formula; symmetry; system; functional; remark; result; measured
PbBi; C2/m, monoclinic; -; DFT-LDA; -; density of states N(E) averaged over approximately EF ± 0.2 eV 0.553 states/eV per atom; -
BaPtIn; P-6m2, hexagonal; -; LAK; -; "density of states N(E) averaged over approximately EF ± 0.2 eV 0.710 states/eV per atom; ⟨vF⟩ 4.557 10⁵ m/s"; -
CsGeI2Br; Pmmm, orthorhombic; +2% uniaxial strain along [100]; PBE0; -; theoretical energy band gap 3.10 eV; -
alpha-molybdenum diboride; P6/mmm, hexagonal; +2.25% shear strain between [0001] and [11-20]; DFT (PBEsol); doubtful: differences from other cells or methods may come from unequal k-meshes, smearings or other settings; lowest ω_opt(Γ) (< 0 if imaginary) 291.7 1/cm; -
AgCu4Al5; C2/m, monoclinic; +1.2% uniaxial strain along [010]; PBE+D3(BJ); -; cell volume per atom 14.4 Å3/atom; -
HgSnSiO; R3m, rhombohedral; -; SevenNet-l3i5 (machine-learned potential); without LO-TO splitting; highest Γ-point phonon frequency 547 1/cm; -
NbW2CN2; P3m1, trigonal; -; PET-OMat-S (machine-learned potential); -; cell volume per atom 10.7 Å3/atom; -
Ni3Cu3Al2; R-3m; -; MACE-MPA-0 (machine-learned potential); -; cell volume per atom 11.9 Å3/atom; -
Li4PbSe2I2; P4/mmm, tetragonal; -; MACE-MPA-0 (machine-learned potential); -; cell volume per atom 28.8 Å3/atom; -
BaSrZr2O6; Cmcm, orthorhombic; -; MACE-MPA-0 (machine-learned potential); -; cell volume per atom 14.9 Å3/atom; -
B-α cesium tin iodide; -; +2% uniaxial strain along [001]; r2SCAN meta-GGA; -; "ρ 4.248 g/cm3; mean nearest-neighbor separation 3.387 Å; d_min(Sn–first shell) 3.115 Å; maximum first-shell Sn–neighbour separation r_max 3.184 Å; strain averaged over the two transverse directions -0.216 %"; -
TiVGe4; F222, orthorhombic; -0.8% biaxial strain in the (001) plane; PET-OMAD-S (machine-learned potential); -; cell volume per atom 14.7 Å3/atom; -
Ba2CuTe3; P-6, hexagonal; -; DFT (PBEsol); -; "ρ 4.238 g/cm3; mean nearest-neighbor separation 2.778 Å; lattice parameter a 7.903 Å; c 5.223 Å; average distance from the Te site to the atoms in its nearest-neighbour shell 2.473 Å"; -
Cd3SeTe2; Cm, monoclinic; -; PET-OMAD-S (machine-learned potential); -; cell volume per atom 32.1 Å3/atom; -
titanium orthosilicate (TiSiO4); Cmmm, orthorhombic; -; DFT (PBEsol); -; electron band mass 0.82 m_0; -
CrMoN2; P-3m1, trigonal; +2% biaxial strain in the (0001) plane; DFT (PBEsol); -; "density of states N(E) averaged over approximately EF ± 0.2 eV 0.683 states/eV per atom; ⟨vF⟩ 4.238 10⁵ m/s; strain energy Es 14.81 meV/atom; mean in-plane stress σ∥ (positive = tensile) 13.08 GPa"; -
ZnIn5; R32; +1% biaxial strain in the (0001) plane; r2SCAN meta-GGA; -; "lattice parameter a 5.688 Å; c 16.08 Å; ρ 7.070 g/cm3; mean nearest-neighbor separation 3.260 Å; d_min(In–first shell) 3.243 Å; maximum first-shell In–neighbour separation r_max 3.367 Å"; -
SrCaZr2O6; P4/mmm, tetragonal; -; r2SCAN meta-GGA; -; ΔEf -3.47 eV per atom; -
HfSi3O8; Cmmm, orthorhombic; -; PET-OMat-S (machine-learned potential); -; cell volume per atom 9.2 Å3/atom; -
fluorite-type strontium chloride; Fm-3m, cubic; +2% biaxial strain in the (001) plane; HSE06+D3(BJ)-ATM; -; theoretical energy band gap 6.47 eV; unstrained SrCl2 (Fm-3m): band gap 7.5 eV (Cl K and L2)
TiTaNbN3; Imm2; +1% uniaxial strain along [010], other dimensions held; r2SCAN meta-GGA; -; "density of states N(E) averaged over approximately EF ± 0.2 eV 0.388 states/eV per atom; strain energy Es 2.092 meV/atom; uniaxial tensile stress (negative in compression) 6.566 GPa"; -
rhombohedral potassium niobate; -; -; DFT (PBEsol); -; cell volume per atom 12.8 Å3/atom; KNbO3 (P4mm): volume 12.98 Å³/atom (diffraction)
KLaTi2O6; Amm2, orthorhombic; at 2 GPa; DFT (PBEsol); doubtful; theoretical energy band gap 1.88 eV; -
TiTaNi2Al4; Pmm2; +1.5% shear strain between [001] and [010]; SevenNet-0 (machine-learned potential); doubtful: it relaxed to a cell whose proportions differ from the given one's by over 8%; "strain energy Es 0.227 meV/atom; τ 0.338 GPa"; -
scandium phosphide (ScP); P6_3mc, hexagonal; on the lattice of InP; DFT (PBEsol); -; "C11 79.87 GPa; C12 61.41 GPa; C13 63.38 GPa; C33 51.02 GPa; C44 10.78 GPa"; -
HfZrN2; Pmmn; -; r2SCAN meta-GGA; -; cell volume per atom 11.8 Å3/atom; -
W2MoCrN4; P3m1; -1% biaxial strain in the (10-10) plane; revTPSS; doubtful; density of states N(E) averaged over approximately EF ± 0.2 eV 0.450 states/eV per atom; -
Ag2PNS4; Cm; +0.8% biaxial strain in the (001) plane; PBE+D3(BJ); -; cell volume per atom 18.7 Å3/atom; -
InGaAlAs3; Cm, monoclinic; -; DFT (PBEsol); -; ΔEf -0.31 eV per atom; -
AlBP2; P3m1, trigonal; -; r2SCAN meta-GGA; -; "lattice parameter a 3.508 Å; c 17.93 Å; ρ 2.599 g/cm3; mean nearest-neighbor separation 2.100 Å; d_min(B–first shell) 1.982 Å; maximum first-shell B–neighbour separation r_max 2.123 Å"; -
K2CdF2Cl2; P4/mmm, tetragonal; -; SevenNet-l3i5+D3(BJ) (machine-learned potential); -; lowest ω_opt(Γ) (< 0 if imaginary) 55.58 1/cm; -
NiZnSn2; P-3m1, trigonal; -; SevenNet-l3i5 (machine-learned potential); -; ΔEf -0.18 eV per atom; -